DFT results

1. CdZnSnO4 (Imma): LDA conduction-band effective mass 0.18 m₀
2. NaSnP (#186): PET-OMAD-S (machine-learned potential) atomic volume 25 Å^3/atom
3. ordered Ba₀.₅Ca₀.₅TiO₃ (#38), at the lattice parameters of BaSrTi₂O₆: PBE+U calculated lowest direct bandgap 2.887 eV
4. MgZnSiO₄ (#24), [010], [100] shear strain component = +4.5%: HSE06@PBE calculated band-gap energy 5.3 eV
5. Mg₂CdZn₃O₆ (#156), -1.2% (11-20) biaxial strain: PBEsol ε_⊥ (normal to the (11-20) plane) 1.044 %
6. GaAlPSb (Pmm2), -2% biaxial strain in the (010) plane: PBEsol atomic volume 24 Å^3/atom
7. Pb₃ZrTi₂O₉ (#99): r2SCAN0 calculated lowest direct bandgap 4.974 eV
8. BCT-zinc oxide, -0.5% (001) biaxial strain: PBE E_strain 0.347 meV per atom, mean in-plane normal stress in the tension-positive convention -0.662 GPa
9. TiGeO₄ (#14), at the lattice parameters of SnGeO₄: PBEsol conduction-band effective mass 1.26 m₀
10. rock-salt TiC (Fm-3m), at 3 GPa: LDA mean density of states in a window of roughly ±0.2 eV centred on E_F 0.153 states/eV per atom, mean magnitude of the group velocity on the Fermi surface 5.545 10⁵ m/s
11. BiSb₅Se₉, two-dimensional structure, uniaxially strained in-plane by +1.6%, normal to a shortest lattice vector: PBEsol E_vac − E_CBM 5.1 eV
12. alpha-lead(II) oxide: PET-OMat-S+D3(BJ) (machine-learned potential) atomic volume 20 Å^3/atom [expt.: volume 19.65 Å³/atom (30 K, diffraction)]
13. TaWS₄ (#187): LAK (remark: doubtful: it includes the strain energy of another functional's geometry) enthalpy of formation -1.0 eV atom⁻¹
14. HfMoN₂ (#164), -0.8% (11-20) biaxial strain: r²SCAN lattice parameter along the a axis 2.946 Å, c 5.706 Å, mass per unit volume 11.63 g/cm³, mean nearest-neighbour distance 2.219 Å, shortest Hf–neighbor distance in the first coordination shell 2.229 Å, largest Hf–ligand distance in the first coordination shell 2.232 Å
15. Sb2S3 (R-3m): PET-OMAD-S+D3(BJ) (machine-learned potential) atomic volume 22 Å^3/atom [expt.: Sb2S3 (Pnma): volume 24.38 Å³/atom (293 K, diffraction)]
16. YFe₃ (#166): PET-OMat-S (machine-learned potential) atomic volume 15 Å^3/atom